At the r²SCAN level, DyAgIn2 (I4/mmm, No. 139) shows an incompressibility of 70 GPa.
At the r²SCAN level, ordered Hg0.2Cd0.8S (I-4m2, No. 119) shows an incompressibility of 60 GPa.
According to r²SCAN, SrCaPt (P2_1/c, No. 14) has an incompressibility of 32 GPa.
According to r²SCAN, Ca2V2O7 (P-1, No. 2) has an incompressibility of 68 GPa.
According to r²SCAN, Be2SnSiSb4 (I-4, No. 82) has an incompressibility of 57 GPa.
According to r²SCAN, Ca3PdSi3 (Cmcm, No. 63) has an incompressibility of 69 GPa.
According to r2SCAN+U, LiCrTiO4 (Imma, No. 74) has an incompressibility of 138 GPa.
According to r²SCAN, delta-SrSiO3 has an incompressibility of 88 GPa. Experimentally, SrSiO3 (Pm-3m) has a bulk modulus of 211 GPa (diamond-anvil cell P-V data).
At the r²SCAN level, SrMnPF (P4/nmm, No. 129) shows an incompressibility of 63 GPa.
At the r2SCAN+rVV10 level, AgTaWO6 (Ima2, No. 46) shows an incompressibility of 118 GPa.
According to r2SCAN+rVV10, Ag3CdI3 (C2/m, No. 12) has an incompressibility of 10 GPa.
At the r²SCAN level, ErYAl2O6 (Pmc21) shows an incompressibility of 214 GPa.